Calculated properties

formula, space group, case, method, remark, result, experiment
double perovskite Sr2AlNbO6, -, -, PBEsol, -, V/N 12 Å3/atom, -
tetragonal CaMg2Cd3, "P4/mmm, tetragonal", -, HSE06, -, calculated bandgap 0.0 eV, -
orthorhombic Ba2SrZn, "Cmm2, orthorhombic", -, PBEsol, doubtful: it relaxed to a cell whose proportions differ from the given one's by over 8%, V/N 42 Å3/atom, -
orthorhombic PF3, "Ama2, orthorhombic", -, HSE06+D3, -, V/N 18 Å3/atom, -
cubic Nb6TiPt, "Pm-3, cubic", -, LAK, "doubtful: the average over energy may be far from the value at the Fermi level itself, and can even change the other way", DOS within ~0.2 eV of EF 1.210 states/eV per atom, -
tetragonal ordered Zn0.25Hg0.75Se, "I-42m, tetragonal", -, PBEsol, -, calculated bandgap 0.0 eV, -
monoclinic BaN2, "C2/c, monoclinic", -, HSE06, -, V/N 19 Å3/atom, "volume 18.39 Å³/atom (295 K, diffraction)"
orthorhombic Ba2SnS4, "Ama2, orthorhombic", -, r2SCAN, -, V/N 31 Å3/atom, Ba2SnS4 (Pna21): volume 29.54 Å³/atom (diffraction)
tetragonal NbCu3, "P4/nmm, tetragonal", -, HSE06, -, E_f 0.0 eV/atom, -
ilmenite-type MgGeO3, -, [0001] axis strained uniaxially by -3%, WC, -, V/N 10 Å3/atom, unstrained MgGeO3 (R-3): volume 9.67 Å³/atom (diffraction)
orthorhombic GeTa3C3Sn, "Amm2, orthorhombic", -, HISS, -, V/N 17 Å3/atom, -
tetragonal PtLi2In, "P4/mmm, tetragonal", -, r2SCAN, -, DOS within ~0.2 eV of EF 0.329 states/eV per atom; mean Fermi speed 8.557 10⁵ m/s; direction-averaged Drude plasma frequency 6.992 eV; unscreened plasma energy in the basal plane 7.436 eV; unscreened plasma frequency along c 6.008 eV; direction-averaged resistivity scaling figure of merit (ρ0λ) 10.26 10⁻¹⁶ Ω m², -
tetragonal ordered ZrTe0.75Se0.25, "I4mm, tetragonal", -, SevenNet-l3i5 (machine-learned potential), -, K0 34 GPa, -
PtS, R3m, -, r2SCAN, -, calculated bandgap 0.0 eV, "PtS (P42/mmc): optical gap 0.8 eV (300 K, direct)"
MoSi2-type Cr2Al, -, ε_biax = -1.6% in the (110) plane, r2SCAN, without LO-TO splitting, highest Γ-point phonon frequency 412 1/cm, -
tetragonal Ti3In2Al, "P4/mmm, tetragonal", -, PBEsol, doubtful, unscreened plasma frequency along c 2.453 eV, -
monoclinic AuAsO2, "P21/m, monoclinic", -, r2SCAN, -, mean long-wavelength refractive index 2.498, -
tetragonal Ba2CaScSb2, "P-4m2, tetragonal", -, HISS, -, calculated bandgap 0.0 eV, -
rhombohedral CaRhZn2, "R3m, rhombohedral", -, r2SCAN, -, DOS within ~0.2 eV of EF 0.468 states/eV per atom; mean Fermi speed 4.757 10⁵ m/s; direction-averaged Drude plasma frequency 4.651 eV; unscreened plasma energy in the basal plane 5.300 eV; unscreened plasma frequency along c 2.952 eV; direction-averaged resistivity scaling figure of merit (ρ0λ) 14.94 10⁻¹⁶ Ω m², -
rhombohedral In3Ga2Al2Sb7, "R3m, rhombohedral", -, PET-OMAD-S+D3(BJ) (machine-learned potential), -, K0 51 GPa, -
Ruddlesden–Popper Cs3Cd2Cl7, -, -, PBEsol, -, static εr 9, -
orthorhombic Sc4GaAs5, "Imm2, orthorhombic", -, AM05, -, directionally averaged hole effective mass (harmonic mean) 1.126 m₀, -
ScSiSe3, R-3, -, PET-OMAD-S+D3(BJ) (machine-learned potential), -, V/N 22 Å3/atom, -
orthorhombic ordered In0.6Al0.4P0.4As0.6, "Imm2, orthorhombic", "[100], [001] shear strain component = +3%", PBEsol, without LO-TO splitting, highest Γ-point phonon frequency 394 1/cm, -